Calculated properties

Within PBEsol, Ga5ScN6 (space group R3) is found to have a directionally averaged hole effective mass (harmonic mean) of 0.535 m₀, a Hill shear modulus of 83.28 GPa, an isotropic Young's modulus in the Voigt–Reuss–Hill (VRH) scheme of 216.0 GPa, an elastic constant C11 of 299.9 GPa and an elastic constant C12 of 135.6 GPa.
Within GFN1-xTB (tight binding), WS2 (space group P63/mmc) (+1% uniaxial strain along [11-20]) is found to have a V/N of 17 A^3/atom. Measurements on unstrained WS2 (P63/mmc) find a volume of 17.68 Å³/atom (diffraction).